Simulation summary

LiScS2 (R-3m), (0001) in-plane biaxial strain of -1%
functional: DFT-HSE06
calculated band gap: 2.31 eV

SnI4 (P-43m)
functional: DFT (LDA)
calculated band gap: 0.75 eV
observed: SnI4 (Pa-3): optical gap 2.6 eV (film, UV-vis absorption)

Pb5S2Se3 (R-3m)
functional: DFT (LDA)
calculated band gap: 0.21 eV

cubic BaTiO3
functional: GW (G0W0 from PBE)
calculated band gap: 3.05 eV
observed: band gap 3.41 eV (thermal gap from high-temperature equilibrium conductivity (above 600 C), conductivity minimum vs PO2)

tetragonal CaTiO3 perovskite, (001) in-plane biaxial strain of -2.4%
functional: PBEsol+U
calculated band gap: 2.77 eV
observed: CaTiO3 (Pnma): band gap 3.4 eV (n-type)

ZrSiC2 (P3m1), ordering with P3m1 symmetry, 38% of pairs unlike
functional: HSE06@PBE
calculated band gap: 0.85 eV

Mg2H2O3, 2D sheet, ε_biax = +3% in plane
functional: DFT-PBEsol
calculated band gap: 2.78 eV

CuSb4AlTe8 (C2/m)
functional: PBE0
calculated band gap: 0.16 eV

MgSn3O4 (P4mm)
functional: DFT (LDA)
calculated band gap: 0.87 eV

Ni5Au3 (I4/mmm), (110) in-plane biaxial strain of -2%
functional: DFT (LDA)
calculated band gap: 0.00 eV

Cs2PbSnBr6 (Fm-3m), -0.8% [001] uniaxial strain
functional: HSE06@PBE
calculated band gap: 1.44 eV

Cd2SSe (Cm)
functional: HSE06@PBE
calculated band gap: 1.60 eV

Hf2ZrSnO8 (I-42m)
functional: DFT-PBEsol
calculated band gap: 3.71 eV

MgZnO2 (P3m1), (0001) in-plane biaxial strain of +3%
functional: PBE0@PBE
calculated band gap: 4.10 eV
observed: MgZnO2 (alloy, P63mc): band gap 4.5 eV (film)

CdZn3O4 (P3m1)
functional: DFT-HSE06
calculated band gap: 1.69 eV
observed: CdZn3O4 (alloy, P63mc): band gap 2.46 eV (film, near-band-edge luminescence)

Hf2ZrTiO8 (I-42m), -2% [110] uniaxial strain
functional: DFT-r2SCAN
calculated band gap: 3.75 eV

CdTiCo6C2 (P4/mmm)
functional: DFT-r2SCAN
calculated band gap: 0.00 eV

MgSnO3 (R3m), +2% biaxial strain in the (0001) plane
functional: optB88-vdW
calculated band gap: 0.00 eV
observed: MgSnO3 (phase not stated): optical gap 3.38 eV (film, direct allowed, spray-deposited from 1:1 Mg:Sn solution, annealed at 500 C, Tauc plot)

SrAl2SnO6 (I-42m)
functional: DFT-HSE06
calculated band gap: 2.35 eV

NaLiTaNbO6 (R3)
functional: PBE0@PBE
calculated band gap: 5.81 eV

corundum-type Ga2O3, +0.75% [1-100] uniaxial strain
functional: DFT (LDA)
calculated band gap: 2.73 eV
observed: unstrained Ga2O3 (α, corundum, R-3c): band gap 5.1 eV

MoSSe (P-6m2), (0001) in-plane biaxial strain of +1.6%
functional: GLLB-SC
calculated band gap: 0.55 eV
observed: MoSSe (Janus 1H monolayer, P3m1): optical gap 1.75 eV (monolayer, 77 K, photoluminescence)

Rb2GeSe3 (C2/m), -1.6% [001] uniaxial strain
functional: DFT-PBEsol
calculated band gap: 1.41 eV

K2SbNbO6 (Pmm2)
functional: PBE0@PBE
calculated band gap: 3.06 eV

LiHV2O6 (R3)
functional: HSE03
calculated band gap: 3.24 eV

LiGaSe2 (Ibam)
functional: DFT-PBE
calculated band gap: 2.04 eV
observed: LiGaSe2 (Pna21): band gap 3.13 eV (295 K, optical transmittance)

Sn2PtS4Se2 (P3m1), at 1 GPa
functional: DFT-HSE06
calculated band gap: 0.61 eV

bismoclite (BiOCl)
functional: HSE06@PBE
remark: doubtful: the step to a band edge, which was taken from another method's bands, may not hold here
calculated band gap: 3.61 eV
observed: band gap 3.4 eV (optical gap)

Ca2CdNiO6 (P4/mmm)
functional: BLYP
calculated band gap: 0.00 eV

NiSnAs2 (R3m), ε = +2% along [11-20], all other strain components zero
functional: DFT-PBE
calculated band gap: 0.00 eV

Sn3Te2 (P21/m)
functional: DFT-HSE06
calculated band gap: 0.00 eV

HfZrSn2S8 (Pm), +2% biaxial strain in the (001) plane
functional: HSE06+D3(BJ)-ATM
calculated band gap: 1.74 eV